crystal & space group & theory & remark & result & measured \\
\hline
BeSn2OF4 & P-1, #2 & r2SCAN+rVV10 with independent particles and HSE06's gap & - & ion-clamped dielectric constant within the independent-particle approximation (IPA) 3.62; Abbe number 20.0; polarization anisotropy of the absorption onset 0.36 eV; linear absorption coefficient at a wavelength of 589 nm 0.00 per μm & - \\
LiSr2CuAs2 & Pmmn, #59 & r2SCAN+rVV10 & - & maximum eigenvalue of the hole effective-mass tensor 0.949 m₀; vertical energy spacing from the valence band edge to the next band below 0.11 eV; limited electron DOS mass 0.70 m₀ & - \\
BaSb3Te4 & Pm-3m, #221 & DFT-PBEsol & - & cell volume per atom 33.3 Å³/atom & - \\
AgNbBr3Cl3 & C2, #5 & r2SCAN+rVV10 & - & calculated band gap Eg 1.29 eV & - \\
spinel CdSc2S4 & - & DFT-HSE06 & - & calculated minimum direct band gap 1.97 eV; density 3.51 g/cm^3; signed distance to the hull of all other phases (positive above) -23 meV/atom & optical gap 2.3 eV (spinel, optical absorption) \\
KCu2BeS3 & Pmm2, #25 & DFT-r2SCAN & - & cell volume per atom 17.9 Å³/atom & - \\
K2ZnTe2 & Ibam, #72 & r2SCAN+rVV10 & - & formation energy per atom -1.03 eV atom⁻¹ & - \\
Li5TaO5 & C2/m, #12 & DFT-r2SCAN & - & CBM effective mass 1.20 m₀ & - \\
Li3CuO2 & Ibam, #72 & r2SCAN, of the electrons alone & - & optical index n 2.020; double refraction 0.264 & - \\
ordered MnCu2In0.5Al0.5 & R-3m, #166 & DFT-r2SCAN & - & maximum local moment m_max 3.82 μ_B; volume magnetization μ0M 0.83 T; abs((N_↑ − N_↓)/(N_↑ + N_↓)) at EF 16 %; energy change from FM to the most stable non-FM ordering 28 meV per magnetic atom & - \\
Tl2SrCl4 & P4/mmm & r2SCAN+rVV10 & - & calculated minimum direct band gap 3.46 eV & - \\
TlInSe2 & Pmmn & r2SCAN+rVV10 & - & cell volume per atom 26.7 Å³/atom & TlInSe2 (I4/mcm): volume 27.77 Å³/atom (diffraction) \\
aluminum orthotantalate (AlTaO4) & P2/c, #13 & DFT-r2SCAN & - & density 7.50 g/cm^3; signed distance to the hull of all other phases (positive above) 8 meV/atom; atomisation energy per atom 7.02 eV atom⁻¹ & AlTaO4 (alumotantite, Pbcn): density 7.47 g/cm³ \\
LaThPd2P2 & P-3m1, #164 & DFT-r2SCAN & - & cell volume per atom 20.8 Å³/atom & - \\
Cs2MgHfO4 & I-4 & DFT-r2SCAN & without LO-TO splitting & ω_max(Γ) 796 1/cm & - \\
BeAl3ZrO3(BO3)3 & R32, #155 & DFT-r2SCAN & - & formation energy per atom -2.96 eV atom⁻¹ & - \\